First-principles data

Q: What does r2SCAN+U give for Cs2MnO3 (I212121)?
A: The highest magnetic moment on any atom is 2.67 μB, the saturation magnetic polarisation Js is 0.00 T and the lowest energy among non-FM spin configurations, referenced to FM is -40 meV per magnetic atom.

Q: What does r2SCANh give for ordered Ba0.2Sr0.8S (P4/mmm)?
A: The magnetization M is 0.00 μB per atom.

Q: What does r²SCAN give for Ca3Mn2B10 (P2/m)?
A: The heat of formation is -0.30 eV atom⁻¹.

Q: What does HSE06 give for TaSCl (R3m)?
A: The theoretical lowest direct bandgap is 1.32 eV.

Task: estimate the r2SCAN+rVV10 result for TlIO3 (R3m).
Answer: V/N 17.8 Å³ per atom

Q: What does r2SCAN+U give for Sr2FeRhO6 (C2/m)?
A: The highest magnetic moment on any atom is 3.91 μB, the saturation magnetic polarisation Js is 0.68 T, the magnitude of the spin polarisation of the Fermi-level density of states is 100 % and the lowest energy among non-FM spin configurations, referenced to FM is 58 meV per magnetic atom.

Task: estimate the r2SCAN+D3 result for ScTeI (Pmmn).
Answer: heat of formation -1.44 eV atom⁻¹

Q: What does PBE give for ordered MgTe0.5S0.5 (Pbam)?
A: The mass density is 2.97 g/cm^3, the energy above the lowest-energy combination of other phases is 38 meV atom⁻¹ and the crystal binding energy relative to isolated atoms is 3.24 eV atom⁻¹.

Q: What does HSE06 give for Mg2H(BH4)3 (C2)?
A: The theoretical lowest direct bandgap is 7.42 eV.

Q: What does r2SCAN+rVV10 give for K2Ga2Te3 (C2/m)?
A: The mass density is 4.22 g/cm^3, the energy above the lowest-energy combination of other phases is -22 meV atom⁻¹ and the crystal binding energy relative to isolated atoms is 3.05 eV atom⁻¹.

Q: What does r2SCAN+U+rVV10 give for KNiBr3 (Pnma)?
A: The V/N is 26.0 Å³ per atom.

Measurements on Cu2MnSnS4 (I-42m) find a band gap of 1.59 eV (stannite, direct).
Task: estimate the HSE06 result for stannite Cu2MnSnS4 (I-42m).
Answer: Heyd–Scuseria–Ernzerhof (HSE06) energy gap Eg 1.34 eV

When ZrS3 (P21/m) is measured, the formation enthalpy is -619.8 kJ/mol (powder, assessed value from Chemical Thermodynamics of Zirconium).
Q: What does HSEsol give for ZrS3 (zirconium trisulfide) (P21/m)?
A: The heat of formation is -1.43 eV atom⁻¹.

Q: What does r²SCAN give for Na3TaTe4 (P-43m)?
A: The V/N is 54.1 Å³ per atom.

Q: What does diffusion Monte Carlo on cohesion (with LDA's fixed nodes) give for SrZr4(PO4)6 (R-3)?
A: The DMC cohesive energy is 6.15 eV atom⁻¹.

Q: What does HSE06+D3 give for Na2AuO2 (Ibam)?
A: The heat of formation is -0.78 eV atom⁻¹.